DFT results

formula & symmetry & system & measured & functional & remark & result \\
\hline
orthorhombic GaAl2N3 & Immm & -1.6% uniaxial strain along [010] & - & DFT (PBEsol) & - & E(ε) − E(0) 2.319 meV atom⁻¹; tension-positive uniaxial stress -5.370 GPa \\
monoclinic Sr2ThCu2S5 & C2/m & - & - & HSE06 hybrid DFT & without LO-TO splitting & maximum zone-center phonon frequency (no LO-TO splitting) 332 cm⁻¹ \\
cubic potassium tantalate & - & -1.5% biaxial strain in the (110) plane & unstrained KTaO3 (Pm-3m): smallest direct gap = 4.15 eV (295 K, spectroscopic ellipsometry) & HSE06 hybrid DFT & - & calculated lowest direct bandgap 4.095 eV \\
B2PSb & R3m & +1% uniaxial strain along [11-20] & - & r2SCAN meta-GGA & - & E(ε) − E(0) 1.223 meV atom⁻¹; tension-positive uniaxial stress 2.615 GPa \\
cubic IrPTe & P213 & - & - & r2SCAN meta-GGA & - & m_e* 0.70 m0 \\
orthorhombic Hf2ZrTiN4 & Pmmm & - & - & PBEsol+SOC & - & DOS within ~0.2 eV of E_F 0.362 states/eV per atom \\
Cd4S3Te & Pmn21 & - & - & HSE06 hybrid DFT & - & calculated electronic band gap 1.91 eV \\
Ba4SiGe & R-3m & - & - & r2SCAN meta-GGA & without LO-TO splitting & maximum zone-center phonon frequency (no LO-TO splitting) 185 cm⁻¹ \\
hcp cobalt & P63/mmc & +4.5% shear strain between [1-100] and [0001] & unstrained Co (P63/mmc): ordered moment = 1.72 μB (for Co, 0 K, neutron diffraction) & rMS-RPBEl & doubtful: the cells may differ in a second way, such as a distortion that only some of them made, so their differences needn't come from the stated change & max. atomic spin moment m_s 1.737 μ_B; E(ε) − E(0) 2.757 meV atom⁻¹; stress in shear 2.792 GPa \\
orthorhombic IrRu2 & Immm & - & - & r2SCAN meta-GGA & - & formation energy from the elements 0.01 eV atom⁻¹ \\
orthorhombic Ga4PAsSb2 & Pmm2 & +0.75% uniaxial strain along [010] & - & r2SCAN meta-GGA & - & E(ε) − E(0) 0.461 meV atom⁻¹; tension-positive uniaxial stress 0.790 GPa \\
rhombohedral SnPS3 & R-3 & - & - & rVV10 & - & lowest zone-centre optic mode frequency (negative when imaginary) 41.39 cm⁻¹ \\
tetragonal PtNi2Ga & P4/mmm & - & - & optB88-vdW & - & formation energy from the elements -0.32 eV atom⁻¹ \\
BaSrBi2S5 & Cm & +3.6% shear strain between [100] and [010] & - & DFT (PBEsol) & - & E(ε) − E(0) 2.742 meV atom⁻¹; stress in shear 0.852 GPa \\
monoclinic ZrTiSe6 & Pm & - & - & DFT-LDA & - & cell volume per atom 21.2 Å³ per atom \\
hexagonal YNiGa & P-6m2 & - & - & MACE-MPA-0 (machine-learned potential) & - & elastic stiffness c44 38.56 GPa; Poisson's ratio (Hill) 0.349; speed of sound (longitudinal, polycrystalline) 4.517 km/s; transverse wave speed c_T in a polycrystalline solid 2.174 km/s; θ_D from elastic constants 273.2 K \\
tetragonal ScZrCoZn & P4mm & - & - & HSE06 hybrid DFT & - & magnetic moment per atom 0.23 μB per atom \\
rhombohedral In3GaTe4 & R3m & - & - & r²SCAN+D3(BJ) & - & mass density 5.557 g/cm³; average nearest-neighbor distance 2.748 Å; lattice parameter a 4.253 Å; length of lattice vector c 52.91 Å; mean distance d_avg of the 3 nearest atoms from the Te site 2.804 Å \\
monoclinic Si2GeGa & Cm & - & - & DFT-LDA & doubtful & avg. Fermi velocity v_F 8.545 10⁵ m/s \\
SrCaNBr & P63mc & - & - & r2SCAN meta-GGA & doubtful: two programs disagree under PBEsol & extraordinary minus ordinary refractive index -0.042 \\
orthorhombic Hf2MoN & Immm & - & - & DFT (PBEsol) & - & cell volume per atom 15.7 Å³ per atom \\
triclinic BeCdGeSO3 & P1 & - & - & r2SCAN meta-GGA & - & mean high-frequency relative permittivity 4.026; direction-averaged n(0) 2.006 \\
ZrTiBSe & R3m & - & - & DFT (PBEsol) & - & formation energy from the elements -1.00 eV atom⁻¹ \\
CuAgV2O6 & R3 & - & - & DFT (PBEsol) & doubtful & static relative permittivity 32.4 \\